DFT results

We ran r2SCAN+rVV10 on the (100) surface of Hg3BeSe4 (P-43m) and found that its surface energy is 0.30 J/m².
When Zr₅Ga₄ (P6₃/mcm) (wavelength: 1550, thickness: 10) is calculated with DFT (PBEsol), the least plasma energy over polarisations is 1.85 eV, the ratio of the second-greatest to the greatest of the three principal plasma energies is 0.47, the reflectance at 1550 nm is 65 %, the plasmonic quality −ε1/ε2 at 1550 nm is 0.21, the lightness L* is 76 and the redness a* is 3.
When zircon GdVO₄ is calculated with HSE06, on the structure from r2SCAN, the electronic permittivity in HSE06 is 3.83.
When Rb₂Sn₂O₃ (R3̄m) is calculated with HSE06 hybrid DFT, the calculated least direct gap is 1.65 eV and the calculated band gap with spin-orbit coupling is 1.55 eV.
When wurtzite ZnTe (P63mc) is calculated with r2SCAN meta-GGA, the density is 5.61 g/cm³, the energy above competing phases is 6 meV/atom and the cohesive energy is 2.43 eV/atom. Measurements on ZnTe (F-43m) find a density of 5.6 g/cm³ and a cohesive energy of 2.31 eV per atom (Born-Haber cycle).
When AgPtF₆ (P1̄) is calculated with HSE06 hybrid DFT, the calculated least direct gap is 1.79 eV.
We ran DFT (PBEsol) on Hf₂Pd₃P₃ (Pnma) and found that its shear modulus is 46 GPa and its Young's modulus is 125 GPa.
When Fe₃Ge (Fm3̄m) is calculated with r2SCAN meta-GGA, the energy of formation is -0.01 eV per atom.
We ran r2SCANh on CuMg2InSe4 (I-42m) and found that its electronic permittivity is 5.75, its lowest optical vibration at Γ is 67 cm⁻¹ and its highest vibration at Γ, with the longitudinal shift is 334 cm⁻¹.
We ran r2SCAN meta-GGA on Ca3GaN3 (P21/c) and found that its shear modulus is 42 GPa and its Young's modulus is 109 GPa.
We ran r2SCAN+rVV10 on the (010) surface plane of Sr₂YNbO₆ (P2₁/c) and found that its surface energy is 1.39 J/m².
We ran r2SCAN meta-GGA on Ag2GeO3 (P212121) and found that its density is 6.50 g/cm³, its energy above competing phases is 15 meV/atom and its cohesive energy is 4.00 eV/atom.
We ran r2SCAN with independent particles and HSE06's gap on powellite (CaMoO₄) and found that its Abbe number is 31.2, its spread of the onset of absorption between polarisations is 0.15 eV, its electronic permittivity by independent particles is 4.10, its limiting solar efficiency of a film 500 nm thick is 0.0 % and its absorption coefficient at 589 nm is 0.00 per μm.
When FeCo3Ni3 (R3) is calculated with r2SCAN meta-GGA, the density is 9.01 g/cm³, the energy above competing phases is 50 meV/atom, the cohesive energy is 4.72 eV/atom and the states at Fermi level is 0.81 per eV per atom.
We ran vdW-DF3-opt2 on InGeSe (R3̄m) and found that its calculated excess of a free layer's least direct gap over its band gap is 0.00 eV, its depth of a free layer's highest filled level below the vacuum's is 5.69 eV, its step in the vacuum level across a free layer is 0.00 eV, its calculated excess of a free layer's band gap over the crystal's is 0.65 eV and its net moment of a free layer is 0 μB per nm².
When ZnTeO₄ (P2/c) is calculated with r2SCAN+rVV10, harmonic, the lowest phonon among the waves that double the cell (negative if imaginary) by r2SCAN is 82 cm⁻¹, the highest phonon at Γ without the LO shift by r2SCAN is 795 cm⁻¹, the lowest optical phonon at Γ (negative if imaginary) by r2SCAN is 121 cm⁻¹, the mean phonon frequency by r2SCAN is 385 cm⁻¹, the zero-point energy by r2SCAN is 71.6 meV per atom and the ratio of the lowest phonon gap's upper edge to its lower (1 if there is no gap) by r2SCAN is 1.02.
When AgZnInSe₃ (Cm) (start: r²SCAN, carriers: holes) is calculated with G0W0@r2SCAN, with spin-orbit coupling where it matters, averaged at 300 K, over all directions, the mean hole mass by G0W0 is 0.65 mₑ.
When the (213) surface plane of Y₁₁Ge₁₀ (I4/mmm) is calculated with r2SCAN meta-GGA, the surface energy is 1.17 J/m².
We ran r2SCAN+rVV10 on Ag2CuAsO4 (P1) and found that its energy of formation is -0.79 eV per atom.
When Ag₂HgSiSe₂S₂ (P1) is calculated with r2SCANh, the volume is 23.8 Å³ per atom.
We ran phonons alone in r2SCAN, at 300 K on CaAu₃In₃ (Pmmn) and found that its mean free path of electrons at 300 K in r2SCAN is 8.4 nm.
We ran a fit to the RPA's screening (on r2SCAN's bands) on CaYAlSiO₆ (Pc) and found that its inverse range of the screening is 1.52 Å⁻¹.
We ran r2SCAN+rVV10 on the (301̄) surface plane of Al₂SnCl₈ (C2/c) and found that its surface energy is 0.14 J/m².
We ran r2SCANh on β-Zr₂N₂S and found that its volume is 14.5 Å³ per atom. Experiment gives it a volume of 14.47 Å³/atom (diffraction).